DFT results

MACE-MPA-0+D3(BJ) (machine-learned potential) gives tetragonal MgO2Sn [P4mm] a formation energy per atom of -1.93 eV atom⁻¹.

DFT (PBE) gives tetragonal Al2CoMo [P4/mmm] an average volume per atom of 13.5 Å³/atom.

AM05 gives hexagonal Co3N a DOS near E_F (about ±0.2 eV) of 1.250 states/eV per atom, a spin polarization ratio near the Fermi energy of -52.84 % and a max. atomic spin moment m_s of 0.976 μ_B.

PET-OMat-S (machine-learned potential) gives trigonal Al3As2Ga3N3P [P31m] a C44 of 40.77 GPa, an isotropic Poisson ratio (VRH) of 0.281, a theoretical Vickers hardness (H_v, empirical model) of 6.918 GPa, a longitudinal sound speed in the polycrystalline material of 5.944 km s⁻¹, a transverse wave speed c_T in a polycrystalline solid of 3.281 km s⁻¹ and a Debye temperature from elastic constants of 426.0 K.

DFT-LDA predicts that cubic NbO3Pb [Pm-3m] (in the unit cell of CaNbO3) has a DOS near E_F (about ±0.2 eV) of 0.360 states/eV per atom.

PBE+D3(BJ) gives WHfSSe3 [P3m1] a formation energy per atom of -0.86 eV atom⁻¹.

HSE06@PBE gives trigonal HfS6Sn2 [P-3m1] (-1% biaxial strain parallel to (0001)) a theoretical direct gap E_g,dir of 2.556 eV.

PET-OMAD-S+D3(BJ) (machine-learned potential) gives monoclinic ordered InGa0.5Al0.5O3 [Cm] (ε_[010] = +0.8%, uniaxial) an average volume per atom of 11.4 Å³/atom.

MACE-MPA-0 (machine-learned potential) gives 21R-CSi (-3% axial strain along [1-100] at fixed cross-section) an E_strain of 13.69 meV atom⁻¹ and a uniaxial stress (tension positive) of -14.13 GPa.

DFT-LDA predicts that fcc Ir has a DOS near E_F (about ±0.2 eV) of 0.862 states/eV per atom, an average electron speed at the Fermi level of 8.283 10⁵ m/s, a G_H of 238.5 GPa, a VRH-averaged elastic modulus E of 595.1 GPa, a C11 of 621.3 GPa and a C12 of 278.6 GPa. Experimentally, it has a shear modulus of 210 GPa (fcc, 293 K), a Young's modulus of 517 GPa (polycrystal, annealed), a C11 of 580 GPa (single crystal, 300 K) and a C12 of 242 GPa (fcc, 298 K).

DFT (PBE) predicts that alpha-MgO4S (sheared by +5.4% between the [010] and [100] axes) has an E_strain of 4.426 meV atom⁻¹ and a shearing stress (τ) of 2.272 GPa.

DFT (PBEsol) gives stannite-type Cu2HgSiTe4 an average volume per atom of 27.4 Å³/atom.

DFT-LDA gives cubic CuZr [Pm-3m] ((111)-plane biaxial strain: +3%, cell clamped out of plane) a ⟨d_NN⟩ of 2.764 angstrom, a shortest center-to-vertex distance in the Cu coordination polyhedron of 2.764 angstrom and a maximum distance from Cu to its first-shell neighbors of 2.838 angstrom.

DFT (PBE) predicts that CsCl-type MgY has an average volume per atom of 27.4 Å³/atom. In the lab, it shows a volume of 27.37 Å³/atom (diffraction).

EAM (force field) gives orthorhombic TiW [Cmmm] ((010)-plane biaxial strain: +1.6%, cell clamped out of plane) an E_strain of 11.54 meV atom⁻¹ and an average in-plane stress (σ_xx + σ_yy)/2 (tensile > 0) of 6.667 GPa.

mBJ predicts that orthorhombic ordered BaZr0.5Ti0.5O3 [Pmm2] (remark: doubtful) has a directionally averaged hole effective mass (harmonic mean) of 1.624 m_e.

DFT (PBE) gives orthorhombic PtSi2Ti [Pmn2_1] (+3% biaxial strain parallel to (001)) an a-axis lattice constant of 3.675 angstrom, a unit cell dimension b of 5.684 angstrom, a c-axis length of 6.152 angstrom, a ρ of 7.731 g/cc, a ⟨d_NN⟩ of 2.529 angstrom and a shortest center-to-vertex distance in the Si coordination polyhedron of 2.507 angstrom.

r2SCAN+D3(BJ)-ATM predicts that BaSnP2O8 [C2/m] (+2.4% uniaxial strain along [001], other dimensions held) has an electron band mass of 0.62 m_e.

DFT (PBEsol) predicts that anti-K2NiF4-type OSb2Sr4 has an average volume per atom of 29.7 Å³/atom.

DFT (PBE) predicts that trigonal ordered PtReS3.5Se0.5 [P3m1] (remark: doubtful: it includes the strain energy of another functional's geometry) has a formation energy per atom of -0.02 eV atom⁻¹.

rSCAN gives trigonal CoPSbTi [P3m1] (at a pressure of 2 GPa) a DOS near E_F (about ±0.2 eV) of 0.773 states/eV per atom and an average electron speed at the Fermi level of 2.756 10⁵ m/s.

PBE+U gives rhombohedral O12Re2Sr4V [R-3] a magnetization M of 0.07 μB per atom.

DFT (PBEsol) gives hexagonal BrNNi2 [P-6m2] a DOS near E_F (about ±0.2 eV) of 1.034 states/eV per atom, an average electron speed at the Fermi level of 2.151 10⁵ m/s and a max. atomic spin moment m_s of 0.023 μ_B.

MS2 predicts that W3Ge2Si4 [Fmm2] (remark: doubtful: it includes the strain energy of another functional's geometry) has a formation energy per atom of -0.13 eV atom⁻¹.

DFT (PBEsol) gives Cd5SSe2Te2 [R3m] an average volume per atom of 23.7 Å³/atom.

DFT (PBE) gives monoclinic ClN2PTa2 [Pc] (-2% biaxial strain parallel to (010)) a maximum distance from P to its first-shell neighbors of 2.517 angstrom and a strain along the (010) plane normal of 1.220 %.

SCAN gives AlIn3Sb4 [Cm] (remark: doubtful: the gap is so narrow that the bands may be crossed or inverted) a theoretical direct gap E_g,dir of 0.085 eV.

HSE06@PBE predicts that hexagonal MgTe4Y2 [P-6m2] (-1% biaxial strain parallel to (0001)) has a theoretical direct gap E_g,dir of 1.878 eV.

DFT (PBE) gives trigonal ordered In0.25Ga0.25Al0.5N [P3m1] (+3% axial strain along [0001] at fixed cross-section) (remark: doubtful) an average high-frequency dielectric constant of 6.199 and an orientationally averaged refractive index in the long-wavelength limit of 2.490.

MACE-MPA-0 (machine-learned potential) predicts that triclinic As2CuO8Zn2 [P-1] (+2.25% biaxial strain parallel to (010)) has an average volume per atom of 13.1 Å³/atom. Experiment gives unstrained As2CuO8Zn2 (P-1) a volume of 12.04 Å³/atom (diffraction).

DFT (PBE) gives Pb2BiTaO6 [Fm-3m] an electron band mass of 0.33 m_e.

hybrid DFT (HSE06) gives a 2D slab of OSn an electron affinity of 2.72 eV.